crystal, symmetry, system, functional, remark, result, experiment
Y₆CN₂O₃, "C2/m, #12", -, PBEsol, -, mean density of states in a window of roughly ±0.4 eV centred on EF 0.196 states/eV per atom; shear modulus (VRH average) 110.8 GPa; Hill-averaged Young's modulus 269.8 GPa; maximum zone-centre vibrational frequency of the computational cell 531.9 cm⁻¹; formation energy referenced to the R3̄m phases of Y₂NO and Y₂CO -29.90 meV/atom; isotropic Poisson ratio (VRH) 0.217, -
SrMgCu2, R-3m, -, BLYP, -, ΔHf -0.26 eV atom⁻¹, -
Sc₆AlGaSi₄, "C2/m, #12", +1.6% (001) biaxial strain, PET-OMAD-S (machine-learned potential), -, ΔE vs. the undeformed cell 6.434 meV/atom; mean in-plane stress (negative in compression) 3.408 GPa, -
Li3YAs2, P-3m1, -, PBEsol, -, shear modulus (VRH average) 49.04 GPa; Hill-averaged Young's modulus 114.8 GPa; elastic constant C11 132.3 GPa; elastic constant C12 23.51 GPa; elastic constant C13 22.80 GPa; elastic constant C33 120.8 GPa, -
MoAl₂Cu, "Pmmm, #47", -, r2SCAN, -, ρ 6.290 g cm⁻³; average distance from each atom to its closest neighbor 2.648 angstrom; unit-cell edge length a 2.781 angstrom; b-axis lattice constant 3.489 angstrom; c-axis lattice parameter 5.807 angstrom; Al-site bond length averaged over the 12 nearest neighbours 2.722 angstrom, -
KAuO2, C2/m, -, LDA, doubtful: it includes the strain energy of another functional's geometry, ΔHf -1.02 eV atom⁻¹, -
baddeleyite (ZrO₂), -, "-3.6% strain along the [010] axis, no transverse cell relaxation", HSE06, -, theoretical smallest valence-to-conduction band gap at the same k-point 5.740 eV, "unstrained ZrO2 (monoclinic, P21/c): smallest direct gap 5.3 eV (electron energy loss spectroscopy)"
PdCuGa₄, "P4/mmm, #123", -, r2SCAN, -, ρph(300 K) in the ab plane 9.856 uOhm cm; 300 K lattice-scattering resistivity along c 11.63 uOhm cm; e-ph coupling constant 0.564; electron mean free path at 300 K 9.082 nm, -
Fe₃PdB₂, "Fmm2, #42", -, optB86b-vdW, doubtful: it includes the strain energy of another functional's geometry, ΔHf -0.15 eV atom⁻¹, -
MgCN2, R-3m, +1% uniaxial strain along [0001], r2SCAN, -, theoretical Eg 4.15 eV, -
lime (CaO), -, -2% (110) biaxial strain, PET-OMat-S+D3(BJ) (machine-learned potential), -, ΔE vs. the undeformed cell 8.310 meV/atom; mean in-plane stress (negative in compression) -4.939 GPa, -
Sr₅MgO₆, "C2/m, #12", "+3% biaxial strain parallel to (100), zero out-of-plane strain", r²SCAN+D3(BJ)-ATM, -, theoretical Eg 3.87 eV, -
Ca₂RuRhN₂, "Pmmm, #47", -, HSE06, -, mean density of states in a window of roughly ±0.4 eV centred on EF 0.374 states/eV per atom, -
Nd₃SiN, "Pm3̄m, #221", -, MACE-MPA-0 (machine-learned potential), -, shear modulus (VRH average) 42.36 GPa; Hill-averaged Young's modulus 109.5 GPa; elastic constant C11 167.2 GPa; elastic constant C12 48.26 GPa; elastic constant C44 33.67 GPa; isotropic Poisson ratio (VRH) 0.292, -
W₈NbMo, "P1̄, #2", -3% (001) biaxial strain, PBEsol, without LO-TO splitting, highest optical phonon frequency at Γ 285 cm⁻¹, -
Sc2PN, P4/mmm, at 1.5 GPa, HSE06, -, min. optical phonon freq. at Γ (imag. as negative) -198.8 cm⁻¹, -
In₂Al₂PSb₃, "P3m1, #156", at the lattice parameters of In₂Al₂PAs₃, r2SCAN, -, theoretical Eg 0.00 eV, -
CaZrIr₂, "P4/mmm, #123", -4.5% (001) biaxial strain, r2SCAN, -, average volume per atom 17.9 Å³ per atom, -
TaRhCoZn, "I4̄m2, #119", at 20 gigapascals, PBEsol, -, average volume per atom 12.5 Å³ per atom, -
SrCaAu₂P₂, "Imm2, #44", -, SOGGA, -, average volume per atom 21.1 Å³ per atom, -
CoNiGe4, R-3m, -, HSE06, -, theoretical Eg 0.00 eV, -
RbNa2AuO2, Pnnm, -, PBEsol, without LO-TO splitting, highest optical phonon frequency at Γ 606 cm⁻¹, -
LiZnBiF6, P3, -, AM05, -, "orientationally averaged electronic relative permittivity εr,∞ 3.053; mean long-wavelength refractive index 1.747; refractive index difference ne − no 0.011", -
BaSr₂Te₃, "P3̄m1, #164", -, HSE06+BSE, -, BSE refractive index at 589 nm 2.893, -
Fr2ZnF4, I4/mmm, -, HSEsol+SOC, -, bulk modulus K 31 GPa, -
Cs₄SeTe, "R3̄m, #166", -, PBEsol, -, effective mass of electrons 0.32 mₑ, -
TiNb₃S₈, "R3m, #160", -, rVV10, -, net spin moment 0.11 μ_B/atom, -
RbGeAs, "P3m1, #156", -, PBEsol, doubtful, static dielectric constant ε0 15.3, -
Cd₄SSeTe₂, "P4̄2m, #111", shear strain of +4.5% between the [001] and [100] directions, r2SCAN, without LO-TO splitting, highest optical phonon frequency at Γ 239 cm⁻¹, -
Pb₅Hg₂S₆Se, "Imm2, #44", -, r2SCAN, -, theoretical smallest valence-to-conduction band gap at the same k-point 1.101 eV, -
MgGeP₂, "P4̄m2, #115", under uniaxial strain of -1% in the [100] direction, HSE03, -, average volume per atom 21.8 Å³ per atom, -
In₃PAsSb, "C222₁, #20", -, r2SCAN, doubtful: the gap is so narrow that the bands may be inverted, effective mass of electrons 0.02 mₑ, -